First-principles data

Ge<sub>2</sub>Si<sub>3</sub>C<sub>2</sub> (space group #160) by r2SCAN => volume 15 Å³ per atom
ferroelectric LiNbO3 (space group R3c) by HSE06 => E<sub>form</sub> -2.7 eV atom⁻¹ [measured: formation enthalpy -1342 kJ/mol (rhombohedral, powder, 298 K, oxide melt solution calorimetry with thermochemical cycle)]
ZrSn<sub>2</sub>S<sub>4</sub>Se<sub>2</sub> (space group #8) by PET-OMat-S+D3(BJ) (machine-learned potential) => Hill-averaged shear modulus G<sub>H</sub> 17.36 GPa, Young's modulus (Voigt–Reuss–Hill average) 43.86 GPa, ν<sub>H</sub> 0.263
SnS<sub>2</sub> (tin disulfide) (space group #227) by HSE06 => lattice parameter a 10.42 angstrom, crystallographic density D<sub>x</sub> 4.289 g/cm3, average nearest-neighbour interatomic distance 2.567 angstrom [measured: SnS2 (berndtite, P-3m1): density 4.5 g/cm³ (synthetic)]
MgTe (magnesium telluride) (space group #59) by PBEsol => calculated band gap 2.3 eV [measured: MgTe (phase not stated): band gap 3.49 eV]
intermetallic PtIr (space group #59) by PET-OMAD-S (machine-learned potential) (remark: without LO-TO splitting) => ω<sub>max</sub>(Γ) 198 cm⁻¹
intermetallic NbCu<sub>5</sub> (space group #216), at 6 GPa by optB86b-vdW => density of states N(E) averaged over approximately E<sub>F</sub> ± 0.2 eV 0.496 states/eV per atom
PoTeSe<sub>4</sub> (space group #10), +3.6% [100]/[010] shear strain by PET-MAD-S 1.6+D3(BJ) (machine-learned potential) (remark: without LO-TO splitting) => ω<sub>max</sub>(Γ) 224 cm⁻¹
Nb8In (space group Fmmm) by r2SCAN+D3(BJ) => density of states N(E) averaged over approximately E<sub>F</sub> ± 0.2 eV 0.919 states/eV per atom
intermetallic TiIrAl<sub>5</sub> (space group #123) by r2SCAN => ρ(300 K) 19 micro-ohm cm
ordered Ba<sub>0.5</sub>Sr<sub>0.5</sub>Ru<sub>2</sub>GeAs<sub>0.5</sub>P<sub>0.5</sub> (space group #38) by SCAN+rVV10 => E<sub>form</sub> -0.7 eV atom⁻¹
CaAl<sub>2</sub>S<sub>4</sub> (calcium thioaluminate) (space group #111) by HSE12 (remark: doubtful) => reciprocal of the direction-averaged inverse hole effective mass 1.091 m₀
cadmium gallium bismuth selenide CdGaBiSe (space group #160) by HSE06 => density of states N(E) averaged over approximately E<sub>F</sub> ± 0.2 eV 0.020 states/eV per atom
chalcopyrite copper aluminum ditelluride, biaxial ε<sub>∥</sub> = +1.5%, (100) plane by r2SCAN => volume 28 Å³ per atom
lanthanum mercury hafnium phosphide LaHgHfP<sub>3</sub> (space group #11) by r2SCAN+D3(BJ) => calculated band gap 0.0 eV
strontium lead copper phosphide SrPbCu<sub>2</sub>P<sub>2</sub> (space group #164), keeping the SrPbCu<sub>2</sub>As<sub>2</sub> lattice by MN12-SX => density of states N(E) averaged over approximately E<sub>F</sub> ± 0.2 eV 0.067 states/eV per atom